DFT results

Within r²SCAN, Cd1 Li2 O4 Si1 (#62) is found to have an atomic volume of 11 Å³ per atom. When Cd1 Li2 O4 Si1 (Pnma) is measured, the volume is 11.11 Å³/atom (diffraction).
Within r²SCAN, the Bi2 Ca1 Mg2(10-12) surface (#164) is found to have a surface energy of 0.6 J/m^2.
Ag1 Lu12 O48 Y11 (#8) was studied in HSE06, where its computed bandgap energy equals 1.5 eV.
Within r²SCAN, the Ni1 Ti1 Zn2(100) surface (#225) (non-spin-polarized) is found to have a surface energy of 1.6 J/m^2.
MgFeSiO4 olivine was studied in r²SCAN+U, where its atomic volume equals 11 Å³ per atom.
Within a hydrogen-like model (on r²SCAN's band mass), interstitial F in HgCdSeS (R3m) (remark: a hydrogen-like estimate) is found to have an energy of the defect's acceptor level (E_VBM = 0) of 0.03 eV and a depth of the deepest CTL from the closest band edge of 0.03 eV.
Ge3 Hf3 V2 (#193) was studied in r²SCAN+rVV10, where its net magnetic moment μ equals 0.0 Bohr magnetons per atom.
Within r²SCAN+rVV10, Bi2 Ca3 Te6 (#166) is found to have a hydrogenic donor ionization energy E_D of 7.1 meV, a donor Bohr radius of 38.8 angstrom and an ε_static (point-charge screening) of 26.5.
Mg1 O6 Pb2 U1 (#14) was studied in HSE06, where its minimum vertical separation between the two lowest conduction bands near the CBM (HSE06, up to 5 eV) equals 0.04 eV.
The (111) surface of HeLu2Hf2O7 (Fd-3m) was studied in r²SCAN (remark: may be polar), where its surface energy equals 1.2 J/m^2.
Within r²SCAN, C2 Lu1 Nb1 (#166) is found to have a mass density of 9.68 g/cc, a ΔE vs. competing phases of -59 meV/atom, a cohesive energy E_c of 7.18 eV atom⁻¹ and a total DOS at the Fermi energy of 0.15 per eV per atom.
Within r²SCAN+rVV10, La3 Sn1 Te2 (#15) is found to have an atomic volume of 34 Å³ per atom.
Within the study of a defect (r²SCAN, against HSE06's band edges), an interstitial N atom in skutterudite cobalt triarsenide (#204) is found to have a defect formation enthalpy at mid-gap E_F under the growth conditions most favourable to the defect of 3.16 eV and an interstitial formation energy at mid-gap (elemental reference) of 2.13 eV.
Within r²SCAN+rVV10, Be1 S4 Zn3 (#160) is found to have a ΔH_f of -1.0 eV atom⁻¹.
Within r²SCAN+rVV10, InGaAsP (R3m) is found to have a net magnetic moment μ of 0.0 Bohr magnetons per atom.
the Ba8 N8 O1 V2(011) surface (#2) was studied in r²SCAN+rVV10, where its valence band maximum below the vacuum level equals 1.8 eV.